First-principles data

HSE predicts that Al2Ca2O5 (Pbam, #55) has a calculated E_g of 4.64 eV.
r²SCAN predicts that KP2Ta (I-42d, #122) has a density of 3.79 g/cm3, a decomposition energy ΔE_d (compound minus competing phases) of 372 meV per atom and an atomization energy per atom of 4.31 eV/atom.
G0W0 with spin-orbit coupling gives K3TlTiO2F4 (Cm) a calculated E_g of 4.25 eV.
r2SCAN+rVV10 predicts that MgIn10Se10S6 (R3m) has a density of 5.28 g/cm3 and an atomization energy per atom of 3.47 eV/atom.
r2SCAN+rVV10 predicts that Al4GaSb5 (Cmc2_1, #36) has a density of 4.50 g/cm3, a decomposition energy ΔE_d (compound minus competing phases) of 10 meV per atom and an atomization energy per atom of 3.42 eV/atom.
r²SCAN gives R-Nb2O5 (C2/m, #12) a mean atomic volume of 14.0 Å^3/atom. Experiment gives Nb2O5 (C2/m) a volume of 14.64 Å³/atom (diffraction).
r²SCAN predicts that the (103) face of Ni4P4Tb3 (Immm, #71) (NM calculation) has a work function Φ of 3.18 eV.
r²SCAN predicts that AsCoTe (P2_13, #198) has a density of 8.11 g/cm3, a decomposition energy ΔE_d (compound minus competing phases) of 33 meV per atom and an atomization energy per atom of 3.47 eV/atom.
r²SCAN gives AlCCoMn2 (P4/mmm, #123) a rigidity modulus of 88 GPa and a modulus of elasticity of 218 GPa.
r2SCAN+rVV10 predicts that the (001) surface of CuAsS2 (Pnma) has a surface energy of 0.30 J m-2.
r²SCAN gives the (103) face of Pd2RhTe3 (Pnma, #62) a work function Φ of 4.81 eV.
band alignment in G0W0 (on r2SCAN's bands) gives the (100) surface of cubic perovskite CsMgCl3 (Pm-3m) (remark: from the mean of two faces 1.8 eV apart; about 1.2 eV more on a face of like energy) an E_vac − E_VBM (G0W0, lowest-energy surface) of 8.76 eV and a G0W0 electron affinity of the most stable surface of 1.21 eV.
r2SCAN+rVV10 predicts that HfW4Te8 (F-43m) has an E_f of -0.03 eV/atom.
r2SCAN+rVV10 gives the (001) face of HfNb3S2 (P4mm, #99) a surface energy of 0.35 J m-2.
r²SCAN predicts that N5Ta2W (C2/m, #12) has a total magnetic moment per atom of 0.00 μB per atom.
r²SCAN predicts that NaSr5Mn6O18 (P63) has a mean atomic volume of 11.5 Å^3/atom.